Computed values

trigonal In₃Hf₂CCl₂ (P3̄m1) was studied in r2SCAN+rVV10, where its volume equals 21.5 Å3/atom.

Experiment gives GaNH3F3 (Aem2) a volume of 9.14 Å³/atom (diffraction). orthorhombic GaNH₃F₃ (Aem2) was studied in r2SCAN+rVV10, where its volume equals 8.8 Å3/atom.

As measured, Hf3N4 (I-43d) has a volume of 10.75 Å³/atom (diffraction). Within HSE06, c-hafnium(IV) nitride is found to have a volume of 10.7 Å3/atom.

Within r2SCAN+U, monoclinic MoNa₃F₆ (P2₁/c) is found to have a volume of 13.1 Å3/atom.